First-principles data

With DFT-r2SCAN, we obtain for trigonal ordered Cs0.5Li1.5CdSe2 (space group P3m1) a density of 4.57 g/cm³, an energy above competing phases of 59 meV/atom and a cohesive energy of 2.92 eV/atom.
Calculations on Cs2CaCl4 (space group I4/mmm) with r2SCAN+rVV10 yield an energy of formation of -2.58 eV per atom.
With DD-RSH-CAM with spin-orbit coupling, we obtain for triclinic Cu2ZnB2S5 (space group P1) a calculated excess of the least direct gap over the band gap by DD-RSH-CAM of 0.35 eV.
With DFT-r2SCAN, we obtain for tetragonal RhIrPt (space group I4mm) an energy of formation of -0.03 eV per atom.
Calculations on triclinic BaHgInF7 (space group P1) with DFT-HSE06 yield a net moment of 0.00 μB per atom.
With r2SCAN+rVV10, we obtain for monoclinic Rb2BaCrI6 (space group P21) an energy of formation of -1.45 eV per atom.
Calculations on beta-Li2BeSiO4 with DFT-r2SCAN yield a calculated band gap of 6.92 eV.
With DFT-PBE, we obtain for rhombohedral Co2Rh4ZnGa (space group R-3m) an energy of formation of -0.20 eV per atom.
Calculations on rhombohedral Sr2MnUO6 (space group R-3) with r2SCAN+U yield a largest atomic moment of 4.17 μB, a magnetisation of 0.41 T and a lead of parallel spins over the best other order of 1 meV per magnetic atom.
Calculations on MgCuGe (space group P4/nmm) with DFT-r2SCAN yield a top edge of the filled d states of -2.36 eV.
Calculations on TlSe-type TlInS2 (space group I4/mcm) with an optimally tuned hybrid (PBE-based, with a spin-orbit correction) yield a calculated excess of the least direct gap over the band gap, by the optimally tuned hybrid of 0.00 eV.
Calculations on monoclinic Cs2BeSiS4 (space group C2) with DFT-PBE yield a net moment of 0.00 μB per atom.
Calculations on tetragonal Sb2O3 (space group I41cd) with r2SCAN+rVV10 yield a net moment of 0.00 μB per atom.
With r2SCAN+rVV10, we obtain for orthorhombic AuGaSe2 (space group Ibam) a net moment of 0.00 μB per atom.
Calculations on monoclinic K3Al3S4I4 (space group C2) with DFT-PBE yield a density of 2.19 g/cm³, an energy above competing phases of 65 meV/atom and a cohesive energy of 3.33 eV/atom.
With PBE0, we obtain for orthorhombic HfZr2Si3O12 (space group Fddd) a calculated band gap of 7.35 eV.
With r2SCAN+rVV10, we obtain for orthorhombic KBa2GdTe4 (space group Fmm2) a largest atomic moment of 7.04 μB, a magnetisation of 0.00 T and a lead of parallel spins over the best other order of -3.7 meV per magnetic atom.
With HSEsol, we obtain for BaBeSi2Te6 (space group C2) a calculated least direct gap of 1.50 eV and a density of 4.77 g/cm³.
With DFT-r2SCAN, we obtain for CoFeN2 (space group I-42d) a shear modulus of 50 GPa and a Young's modulus of 135 GPa.
Calculations on tetragonal K2HgS2 (space group I4/mmm) with DFT-r2SCAN yield a density of 3.36 g/cm³, an energy above competing phases of -59 meV/atom and a cohesive energy of 2.63 eV/atom.
Calculations on Mn3SbN (space group P-4m2) with DFT-r2SCAN yield a largest atomic moment of 3.78 μB, a magnetisation of 0.00 T, a size of the spin polarisation at Fermi level of 0.0 % and a lead of parallel spins over the best other order of -338 meV per magnetic atom. Experimentally, Mn3SbN (T1 tetragonal (c/a > 1), P4/mmm) has an ordered moment of 0.3 μB (for Mn, Mn(III) site, neutron diffraction).
Calculations on monoclinic SrBeP4O12 (space group C2) with DFT-HSE06 yield an energy of formation of -2.44 eV per atom.
With DFT-r2SCAN, we obtain for orthorhombic Mn2Ru (space group Pnma) a density of 8.50 g/cm³, an energy above competing phases of 54 meV/atom, a cohesive energy of 4.34 eV/atom and a states at Fermi level of 0.84 per eV per atom.
With DFT-PBE, we obtain for tetragonal KWPN4 (space group I-4) a volume of 18.1 Å³ per atom.
With DFT-r2SCAN, we obtain for KFeZr2Se5 (space group P21/m) a volume of 26.8 Å³ per atom.
With HSEsol, we obtain for tetragonal Hg2SnSe4 (space group I-4) a net moment of 0.00 μB per atom.
With r2SCANh, we obtain for tetragonal LiLaOS (space group P4/nmm) a volume of 17.6 Å³ per atom.
Calculations on tetragonal BiAsO4 (space group I41/a) with r2SCANh yield a volume of 12.6 Å³ per atom. As measured, it has a volume of 12.58 Å³/atom (diffraction).
With DFT-r2SCAN, we obtain for hexagonal ZnMoN2 (space group P63/mmc) a volume of 9.8 Å³ per atom.
With r2SCAN+rVV10, we obtain for Li8Sb2Se (space group I4/mmm) a density of 3.25 g/cm³, an energy above competing phases of 25 meV/atom and a cohesive energy of 2.83 eV/atom.
Calculations on monoclinic ordered CsTe0.5S1.5 (space group Cc) with HSE06 with spin-orbit coupling yield an excess of the least direct gap over the band gap by HSE06 with spin-orbit coupling of 0.03 eV and a narrowing of HSE06's band gap by spin-orbit coupling of 0.04 eV.
With r2SCANh, we obtain for trigonal NaLiMgSe2 (space group P3m1) an energy of formation of -1.46 eV per atom.